Simulation summary

## monoclinic Ta3Nb3C2N4 (No. 8), (001)-plane biaxial strain: -1%
DFT-PBEsol results
mean atomic volume: 10.5 A^3/atom

## GeBiSbTe4, freestanding sheet, uniaxial strain εyy = -2%, y in-plane and ⊥ shortest lattice vector
DFT-PBEsol results
remark: doubtful
electron affinity: 4.86 eV

## CuAu-ordered GaAlN2 (P-4m2)
DFT-PBE results
theoretical band gap: 2.65 eV

## CaF2-type AuIn2
DFT (LDA) results
mean atomic volume: 22.5 A^3/atom
experiment: volume = 22.91 Å³/atom (diffraction)

## rhombohedral ScAlO3 (No. 146), R3-ordered, unlike-pair fraction 50%
SevenNet-0 (machine-learned potential) results
mean atomic volume: 10.3 A^3/atom
experiment: ScAlO3 (Pnma): volume = 9.30 Å³/atom (diffraction)

## BaSrTi2O6 (P4/mmm)
DFT-PBEsol results
remark: doubtful
harmonic average of the effective mass of holes over crystal directions: 1.149 m0

## Ge2NBr, freestanding sheet
DFT-r2SCAN results
average in-plane Young's modulus Y2D: 57.32 N/m

## monoclinic NbWS4 (No. 8), under biaxial strain of +2.4% in the (100) plane, other dimensions fixed
r2SCAN+rVV10 results
density of states within about 0.2 eV of the Fermi energy: 0.388 states/eV per atom

## LiGaSTe (Aem2)
PET-OMat-S (machine-learned potential) results
remark: without LO-TO splitting
highest phonon wavenumber at q = 0 (without LO–TO splitting): 362 cm^-1

## Zr3TiSi4 (Pm), -2% uniaxial strain along [010]
DFT-PBEsol results
mean atomic volume: 16.5 A^3/atom

## orthorhombic WAl (No. 65)
DFT (LDA) results
density of states within about 0.2 eV of the Fermi energy: 0.462 states/eV per atom
mean magnitude of the group velocity on the Fermi surface: 7.361 10⁵ m/s

## orthorhombic FeNiB2 (No. 38), +1.2% uniaxial strain parallel to [010]
DFT (LDA) results
longest B bond length in the first coordination shell: 2.115 Å
average transverse strain: -0.400 %

## cubic Cs2SeBr6 (No. 225)
DFT-PBEsol results
mean atomic volume: 33.9 A^3/atom

## γ-MoC (No. 187)
PET-OMat-S (machine-learned potential) results
lowest optical-branch frequency at the BZ center (negative for an imaginary mode): 547.0 cm^-1

## SnSi2 (Fm-3m)
DFT-PBE results
mean atomic volume: 23.5 A^3/atom

## hexagonal Ca2Y2CBi2 (No. 187)
PET-MAD-S 1.6 (machine-learned potential) results
bulk modulus: 48 GPa

## 6H-SiC (P63mc), +1% biaxial strain in the (0001) plane
DFT-PBEsol results
harmonic average of the effective mass of holes over crystal directions: 0.618 m0
elastic strain energy: 3.718 meV atom⁻¹
mean in-plane normal stress in the tension-positive convention: 5.719 GPa
experiment: unstrained SiC (6H, P63mc): hole mass = 1 m_e

## InGaP2 (P3m1)
DFT-PBEsol results
Hill-averaged shear modulus GH: 39.40 GPa
isotropic Young's modulus in the Voigt–Reuss–Hill (VRH) scheme: 100.2 GPa
elastic stiffness c11: 127.1 GPa
elastic stiffness c12: 48.57 GPa
elastic stiffness c13: 37.05 GPa

## monoclinic Ge3SiO8 (No. 5), (001)-plane biaxial strain: +2%
GLLB-SC results
me*: 0.57 m0

## rhombohedral GeSi2C2 (No. 160), (0001)-plane biaxial strain: +1.6%
DFT-PBEsol results
relative change in the (0001) interplanar spacing: -0.752 %

## monoclinic W3Mo2 (No. 12), strained +3% in shear between [001] and [010]
DFT-PBEsol results
theoretical band gap: 0.00 eV

## orthorhombic ZrVW (No. 74)
PET-OMat-S (machine-learned potential) results
ΔEf: -0.08 eV atom⁻¹

## hexagonal ScAl2Sb3 (No. 187)
DFT-PBE results
ΔEf: -0.22 eV atom⁻¹

## orthorhombic InAl2N3 (No. 71)
SevenNet-l3i5 (machine-learned potential) results
mean atomic volume: 10.1 A^3/atom

## monoclinic In3GaN4 (No. 12), (001)-plane biaxial strain: +0.8%
GFN1-xTB (tight binding) results
elastic strain energy: 1.266 meV atom⁻¹
mean in-plane normal stress in the tension-positive convention: 1.859 GPa

## monoclinic Mg3GeO4 (No. 8)
rev-vdW-DF2 results
mean atomic volume: 10.9 A^3/atom

## hexagonal TaSnC2 (No. 186), pressure: 5 GPa
optB88-vdW results
density of states within about 0.2 eV of the Fermi energy: 0.300 states/eV per atom

## MnFePd3Ni3 (P-4m2), +2% biaxial strain in the (001) plane
DFT-PBEsol results
mean atomic volume: 12.7 A^3/atom

## rhombohedral Mg4MnNi3O8 (No. 166)
DFT-r2SCAN results
maximum spin magnetic moment on a single atom: 4.500 μB

## Ge3Si3N8 (Imm2), +0.75% shear strain between [001] and [010]
DFT-PBE results
harmonic average of the effective mass of holes over crystal directions: 0.770 m0
elastic strain energy: 0.425 meV atom⁻¹
shearing stress: 1.952 GPa

## Ga3Al2N4As (R3m)
PET-OMAD-S (machine-learned potential) results
ΔEf: -0.67 eV atom⁻¹

## tetragonal AgCuCl2 (No. 123)
SevenNet-l3i5 (machine-learned potential) results
ΔEf: -0.28 eV atom⁻¹